CsH2PO4 (P21/m), -3% uniaxial strain along [001]; PET-MAD-S 1.6 (machine-learned potential); average volume per atom 14.3 A^3/atom; vs expt.: unstrained CsH2PO4 (P21/m): volume 14.67 Å³/atom (diffraction)
ScCuRbN₂ (P4̄m2, no. 115); SevenNet-l3i5 (machine-learned potential); average volume per atom 19.2 A^3/atom
wurtzite InP (P6₃mc, no. 186); PBEsol; average volume per atom 25.4 A^3/atom; vs expt.: InP (F-43m): volume 25.03 Å³/atom (diffraction)
CdPb₃Te₄ (I4/mmm, no. 139); PBEsol; average volume per atom 31.9 A^3/atom
Pt₂ThGe₂ (P4/nmm, no. 129), (001) biaxial strain, ε = +1%; PET-OMat-S (machine-learned potential); average volume per atom 19.5 A^3/atom
Ni₃Pt₃Fe₂ (Pmmm, no. 47); PET-OMat-S (machine-learned potential); average volume per atom 13.0 A^3/atom
SnPb₄S₃Te₂ (I4mm, no. 107); PBE; average volume per atom 30.1 A^3/atom
ordered W₀.₄Mo₀.₆ (R3̄m, no. 166), at 2.5 GPa; PET-OMAD-S (machine-learned potential); average volume per atom 15.8 A^3/atom
Al3P2As (P3m1), +0.75% biaxial strain in the (10-10) plane; PBEsol; average volume per atom 21.5 A^3/atom
WSSe (Pm, no. 6), (001) biaxial strain, ε = -3.6%; PET-MAD-S 1.6+D3(BJ) (machine-learned potential); average volume per atom 18.3 A^3/atom
TiAl3-type Pd₃Ta; TPSS; average volume per atom 15.2 A^3/atom; vs expt.: volume 15.01 Å³/atom (diffraction)
SnBaAg₂S₄ (C2/m, no. 12); PET-OMat-S (machine-learned potential); average volume per atom 24.3 A^3/atom; vs expt.: SnBaAg2S4 (I222): volume 24.78 Å³/atom (diffraction)